Compound, Space group, System, lab value, Method, Remark, Result
Mg2Si, Fm-3m, -, "zone-centre TO phonon = 271 cm⁻¹ (300 K, dispersive Fourier reflection spectroscopy)", r²SCANh, -, TO phonon at Γ 286 cm⁻¹
As1 K3 Se11 Ta2, Cc, -, -, vdW-DF-cx, -, lattice constant a 14.818 Å; lattice constant b 12.874 Å; lattice constant c 9.844 Å; cell angle β 99.73 degrees
half-Heusler MnIrSn, -, -, volume = 19.69 Å³/atom (diffraction), HSEsol, -, volume 19.1 Å³ per atom
zinc disulfide (ZnS2), Pa-3, -, -, DFT-PBEsol, -, volume 17.0 Å³ per atom
ZnAs2, P21/c, -, "band gap = 1.05 eV (a direct gap, at an unstated temperature, from exciton absorption spectra)", r²SCAN+D4, -, computed least direct gap 0.53 eV
Pd2HfGa, Fm-3m, -, -, DFT-HSE06, -, net magnetic moment 0.00 μB per atom
Cs2AgInCl6 double perovskite, Fm-3m, -, "volume = 28.68 Å³/atom (213 K, diffraction)", rev-vdW-DF2, -, volume 28.8 Å³ per atom
tetragonal barium tungsten oxide, -, -, -, optB86b-vdW, -, isotropic shear modulus 26.0 GPa; isotropic Young's modulus 68.6 GPa; isotropic Poisson's ratio 0.318; elastic constant C11 98.4 GPa; elastic constant C12 57.8 GPa; elastic constant C13 43.8 GPa
rutile-type manganous fluoride, -, -, "refractive index = 1.4 (single crystal, at 6000 nm), size of the birefringence = 0.029 (at 632 nm)", DFT-PBE, "of the electrons alone, at long wavelengths", refractive index 1.69; birefringence 0.00398
Ge2 Mn1 Na2 Se6, I4/mcm, -, "volume = 26.19 Å³/atom (153 K, diffraction)", PBE+D3, D3 may have made this false, volume 24.9 Å³ per atom
dipotassium tetraborate (K2B4O7), P-1, -, "K2B4O7 (phase not stated): formation enthalpy = -796.9 kcal/mol, or -2.658 eV/atom (polycrystal, 298 K, solution calorimetry)", DFT-HSE06, -, formation energy -2.49 eV per atom
dinickel phosphide (Ni2P), P-62m, -, "formation enthalpy = -44 kcal/mol, or -0.636 eV/atom (298 K)", LAK, -, formation energy -0.40 eV per atom
Ba2 Bi1 In1 Se5, Cmc2_1, on the r2SCAN+rVV10 structure, -, B3LYP, -, computed least direct gap 2.39 eV
trinickel tellurate (Ni3TeO6), R3, -, "ordered moment = 1.93 μB (for Ni, taken as equal on the three Ni sites, at 1.5 K, by neutron diffraction, on a powder)", r²SCAN+D4, -, spin moment of Ni 1.63 μB
monoclinic indium orthotantalate, -, -, -, "HSE06, corrected for spin-orbit coupling", -, formation energy -2.44 eV per atom
hexagonal nickel sulphide, -, -, volume = 13.60 Å³/atom (diffraction), r²SCAN+rVV10, -, volume 13.9 Å³ per atom
goslarite (ZnSO4·7H2O), -, -, -, BLYP, -, elastic constant C33 29.3 GPa; elastic constant C44 10.2 GPa; elastic constant C66 16.2 GPa
Ba1 Ga2 Ge2 O8, P2_1/c, -, "static permittivity = 7 (P21/a, ceramic, at ~13 GHz, 98% dense)", DFT-PBE, -, static dielectric constant 8.1
NiAs-type PtSn, P63/mmc, -, "a = 4.1, c = 5.432 Å (niggliite)", r²SCAN+rVV10, -, lattice constant a 4.119 Å; lattice constant c 5.458 Å
Au2 Ti1, I4/mmm, -, "a = 3.419, c = 8.514 Å (C11b)", HSE06+D3, -, lattice constant a 3.361 Å; lattice constant c 8.525 Å
Cu2SnS3, Cc, -, "formation enthalpy = -263.8 kJ/mol (powder, measured enthalpy of 2CuS + SnS reaction)", r²SCAN+rVV10, -, formation energy -0.43 eV per atom
B2 ScIr, Pm-3m, -, "formation enthalpy = -180 kJ/mol (give or take 0.031, by direct synthesis calorimetry)", RPBE, -, formation energy -0.99 eV per atom
Co1 Sc2, I4/mcm, -, volume = 19.04 Å³/atom (diffraction), r²SCAN0, -, volume 20.5 Å³ per atom
Ba2In2Se5, Pbca, -, -, HSE06+D3, -, computed band gap 2.42 eV